First-principles data

According to rev-vdW-DF2, a substitutional In atom in the topmost atomic layer of the stepped Ru(10-15) surface (remark: this method missed its lab check on pure metals) has an E_subst for In replacing Ru, with μ(In) = E(InH3, gas) − (3/2)E(H2, gas) and μ(Ru) = E(solid Ru) per atom of -3.93 eV and a segregation energy E_seg with respect to the same type of site at a depth of 3.9 Å (negative if this site is favoured) of -2.78 eV. According to DD-PBE0 on HSE06 geometries, interstitial Ti in wurtzite GaN (P63mc) (charge +1, spin 3/2, about C3v symmetry, nucleus: Ga with 4 N at 1.92 to 1.95 Å, 4.08 Å from the atom with the most spin, mean of 3 alike) (remark: the ground state is unsure) has a nuclear quadrupole coupling constant (NQCC) of gallium-69 of 2.66 MHz and an atomic spin population (Voronoi partitioning) of 0.009 electrons. At the HISS level, H_i near the a-HfO2/a-SiO2 interface (on the a-HfO2 side, 3.8 Å from interface 1, bonds: 1 O at charge +1, 3 Hf at charge -1) (remark: one site in one model; one charge is only metastable; the same calculation in HSE06 missed its lab check) shows a trap energy E_T − E_V for the +1/0 transition, with respect to the a-HfO2 valence band of 6.67 eV. At the r²SCAN + T-matrix and Boltzmann transport level, the point defect Zn_i in diamond-cubic germanium (No. 227) (neutral defects at 1e20 cm⁻³) (remark: this method missed its lab check; sensitive to a small gap between the defect's levels) shows a κ_ph at T = 200 K of 50.6 W m-1 K-1, a κ_ph at T = 400 K of 28.4 W m-1 K-1 and a κ_ph at T = 600 K of 20.0 W m-1 K-1. At the r²SCAN+rVV10 level, vacancy-compensated Pb-doped ZrO2 (monoclinic, P21/c) with 6.25% Pb on cation sites and 3.12% vacancies on O sites (fully relaxed, single Zr30Pb2O62 SQS) shows a mean Bader net atomic charge on lead of 1.35 e, a mean Bader net atomic charge on zirconium of 2.67 e and a mean Bader net atomic charge on oxygen of -1.34 e. According to PBEsol, the band of the Si-H stretch of SiH bonded to Ge and two Si (one mode per cell) at the reacting site after the step Cl* + H* → HCl(g) (at two bonded surface atoms (Si-Cl and Ge-H)) on otherwise H-covered Si(110) (1.3 nm² cell) (remark: the product may have lower forms) has a vibrational frequency in the harmonic approximation of 2064 cm-1. At the ωB97M-V//ωB97X-D3(BJ) level, the dissociation of BF2Cl⁻ into BFCl⁻ and F in the gas phase (remark: not checked against measurements; the ion is at best metastable) shows an E_diss at 0 K of 5.56 eV. At the HSE06 on r²SCAN geometries level, a Ga atom (bonded to 4 O at 1.84 to 1.88 Å) in a-GaZnO (Ga:Zn = 2:1) (quenched, defect-free, sample ID 1) (remark: such values missed their lab check; a learned potential made the glass) shows a C_Q(⁷¹Ga) of -6.1 MHz. According to a collision-limit estimate on ωB97M(2)//PBE0-D3(BJ), the gas-phase reaction SiF2Cl2 → SiFCl2 + F (remark: not checked against measurements) has a log10 of an upper bound on the high-pressure rate constant in s⁻¹ at 200 °C of -54.4, a log10 of an upper bound on the high-pressure rate constant in s⁻¹ at 300 °C of -41.8 and a log10 of an upper bound on the high-pressure rate constant in s⁻¹ at 400 °C of -32.9. At the r²SCAN+rVV10 level, a ferroelectric Pca2_1 Hf0.5Zr0.5O2(001) film sandwiched between Ir(110) electrodes under short-circuit conditions (8 cation planes thick, ordered alloy, fcc Ir strained to fit the film, abrupt single-domain model, polarization counted from cubic fluorite, polarized from bottom to top, with one O vacancy in the outermost layer at the top interface, one per 79 Å², neutral cell, planes counted from the interface that the polarization points away from) (remark: not checked against measurements) shows a layer-projected DOS at the Fermi energy, cation layer 7 of 0.0058 per eV per cation and a layer-projected DOS at the Fermi energy, cation layer 8 of 0.11 per eV per cation. At the PBE0-D3(BJ)//ωB97X-D3(BJ) level, the gas-phase dissociation InCl(NMe3) → InCl + NMe3 (remark: not checked against measurements) shows a BDE at 0 K of 0.59 eV. According to ωB97M-V//PBE0-D3(BJ), gaseous Ni(acac)2 (acac: acetylacetonato) (remark: spin-contaminated; a ground state's spin is unsure) has a ground-state spin multiplicity of 1. At the ωB97X-D3(BJ) level, the gas-phase reaction Al(CH3CH(CH3)O)(CH3)2 + Si(OH)3(Si(OH)3) → Al(Si(OH)3)(CH3)2 + Si(OH)3(OCH(CH3)2) (second reactant: a molecular model of an oxygen vacancy, which is an Si-Si bond; surface modeled: silica) (remark: another of the model's groups binds in the highest saddle, which may lie too low) shows a ΔS_TS (298 K, 1 bar, singlet, step 1 of 2, vs. separated reactants) of -249.6 J/(mol K) and a zero-point vibrational energy (ZPVE) of the transition state relative to the separated reactants for singlet step 1 of 2 of 12.2 kJ/mol. According to r²SCAN+rVV10//rev-vdW-DF2, the reaction Mo(PhEt)2* → Mo(cyclo[C(CHCH3)CHCHCHCHCH])(PhEt)* + H* on Mo(110) (PhEt: ethylbenzene) (remark: the same calculation in rev-vdW-DF2 missed its lab check) has an activation energy from the adsorbed reactant of 0.40 eV and an E_a,app (from the gas-phase reactant) of -2.12 eV. At the TASK on r²SCAN geometries level, Sb-doped InGaZnO4 (R3m, 6.25% of Zn sites, 7.7×10²⁰ cm⁻³) (Ga/Zn layer-ordered crystal, periodic neutral dopants on C_s sites, pristine r2SCAN cell, no SOC) (remark: the same calculation in HSE06 missed its lab check) shows a m*_e,opt of 0.448 m_e and an unscreened plasma frequency of 1.54 eV. According to LAK, trigonal K2Hg7 (No. 164) (relaxed using the r2SCAN functional) has a v_F (Fermi-surface average) of 7.31 ×10⁵ m/s. At the PBE0-D3(BJ)//ωB97X-D3(BJ) level, the gas-phase dissociative electron attachment e⁻ + GaMe2(StBu) → GaMe(StBu) + CH3⁻ (remark: not checked against measurements) shows a reaction threshold energy from thermochemistry at 0 K of 3.10 eV. At the r²SCAN+rVV10 level, a neutral Al atom on Ga's site in clean GaAs(001)-β2(2×4) (2.55 nm² cell) shows a mean length of the Al atom's bonds to the host (in the second atomic layer (a fourfold site)) of 2.50 Å, a mean length of the Al atom's bonds to the host (in the second atomic layer (a threefold site)) of 2.42 Å, a mean length of the Al atom's bonds to the host (in the fourth atomic layer) of 2.44 Å and a d_avg of the Al–host bonds with Al in atomic layer 6 of 2.47 Å. According to ωB97M-V//ωB97X-D3(BJ), the gas-phase dissociative electron attachment e⁻ + Al(tBu)2 → Al(tBu) + tBu⁻ (remark: not checked against measurements) has a reaction threshold energy from thermochemistry at 0 K of 1.37 eV. According to HSE06, an O_i-Si_Hf pair in baddeleyite-type hafnium(IV) oxide (charge -1, spin 1/2, about C1 symmetry, nucleus: O with 3 Hf at 2.09 to 2.15 Å, 4.45 Å from the atom with the most spin) (remark: this charge is never the stable one) has a p-orbital spin population in the atom's PAW sphere of 0.012 electrons. According to RPBE ΔSCF on r²SCAN+rVV10 geometries, a surface Co atom (bonded to H and 7 Si; 0.6 Å below the adsorbate-free surface's top heavy atom) beside reacted HBr (split into Br (on Co and Si) and H (on Co)) on adsorbate-free CoSi2(111) cut to expose an intact Si-Co-Si sandwich layer (surface concentration Γ = 0.91 nm⁻²) (remark: its lab check passed, but had no case like this; other products may be lower) has a Co 2p3/2 binding energy shift relative to the substrate peak of -0.01 eV. According to r²SCAN+rVV10, the Nb_Mo-V_Te defect pair in a free-standing 2H-MoTe2 monolayer (remark: such values missed their lab check) has a (0/-) acceptor level above the valence band of 0.40 eV, a (0/-) acceptor level below the conduction band of 0.78 eV, a (0/-1) charge transition level relative to the vacuum level of -4.68 eV, a (-/2-) double acceptor level above the valence band of 1.67 eV, a (-/2-) double acceptor level below the conduction band of -0.50 eV and a (-1/-2) charge transition level relative to the vacuum level of -3.41 eV. According to LDA on r²SCAN geometries, the (111) intrinsic stacking fault in cubic zinc monoselenide (No. 216) (10×10²⁰ h⁺/cm³ in the valence band) (remark: not checked against measurements) has a fault energy per unit area of 23.8 mJ/m². In experiments on NiAl (Pm-3m) at ambient pressure, a = 2.88 Å. At the RPBE level, cubic nickel monoaluminide (No. 221) (held under 8 GPa hydrostatic compression) shows a cell parameter a of 2.870 Å.